{"formula": "NiNdGe2", "sg": "#63", "xc": "r²SCAN", "average volume per atom [Å³ per atom]": 18.5}
{"formula": "SrCuSbS3", "sg": "P21/m", "xc": "r²SCAN", "average volume per atom [Å³ per atom]": 22.9}
{"formula": "U3O8", "sg": "#40", "measured": "U3O8 (C222): volume = 15.08 Å³/atom (diffraction)", "xc": "r²SCAN+U", "average volume per atom [Å³ per atom]": 15.3}
{"formula": "GaSc4TeSe2", "sg": "#10", "xc": "r²SCAN", "average volume per atom [Å³ per atom]": 22.0}
{"formula": "BaSrPd4Si2", "sg": "P-6m2", "xc": "r²SCAN", "average volume per atom [Å³ per atom]": 21.9}
{"formula": "Ga3Nb2Hf3", "sg": "#193", "measured": "volume = 18.30 Å³/atom (diffraction)", "xc": "r²SCAN", "average volume per atom [Å³ per atom]": 18.4}
{"formula": "Ru5Nb2Si", "sg": "#55", "xc": "r²SCAN", "average volume per atom [Å³ per atom]": 14.3}
{"formula": "Zn6Au3Zr", "sg": "#11", "xc": "r²SCAN", "average volume per atom [Å³ per atom]": 16.6}
{"formula": "RbEuPO4", "sg": "Pnma", "measured": "volume = 14.75 Å³/atom (diffraction)", "xc": "r²SCAN", "average volume per atom [Å³ per atom]": 14.7}
{"formula": "Pd4MnLa2Ge3", "sg": "#115", "xc": "r²SCAN", "average volume per atom [Å³ per atom]": 19.6}
{"formula": "C9H16Cl2NO8Pr", "sg": "#2", "xc": "r²SCAN+rVV10", "average volume per atom [Å³ per atom]": 10.0}
{"formula": "Ga6Mg5", "sg": "#193", "xc": "r²SCAN", "average volume per atom [Å³ per atom]": 19.3}
{"formula": "BiIn2Sc5", "sg": "#140", "xc": "r²SCAN", "average volume per atom [Å³ per atom]": 23.8}
{"formula": "Sc2TlCsS4", "sg": "#187", "xc": "r²SCAN", "average volume per atom [Å³ per atom]": 24.5}
{"formula": "Ga5Ni2Ti4", "sg": "#10", "xc": "r²SCAN", "average volume per atom [Å³ per atom]": 14.8}
{"formula": "HgAg2SeCl2", "sg": "#36", "xc": "r²SCAN+rVV10", "average volume per atom [Å³ per atom]": 23.9}
{"formula": "Ir5Nb4Mg", "sg": "#123", "xc": "r²SCAN", "average volume per atom [Å³ per atom]": 15.7}
{"formula": "Ba3Al2ZrO8", "sg": "P-3m1", "xc": "r²SCAN", "average volume per atom [Å³ per atom]": 15.2}
{"formula": "AlZnV2", "sg": "#123", "xc": "r²SCAN", "average volume per atom [Å³ per atom]": 14.2}
{"formula": "Cu3VP4O16", "sg": "#6", "xc": "r²SCAN", "average volume per atom [Å³ per atom]": 11.1}
{"formula": "AgRhP2O8", "sg": "#2", "xc": "r²SCAN", "average volume per atom [Å³ per atom]": 12.1}
{"formula": "Ga2Mg3Ca2", "sg": "#12", "xc": "r²SCAN", "average volume per atom [Å³ per atom]": 24.5}
{"formula": "MnCa2Si2", "sg": "#12", "xc": "r²SCAN", "average volume per atom [Å³ per atom]": 21.6}
{"formula": "KLa2CuSe4", "sg": "Cmcm", "xc": "r²SCAN+rVV10", "average volume per atom [Å³ per atom]": 28.4}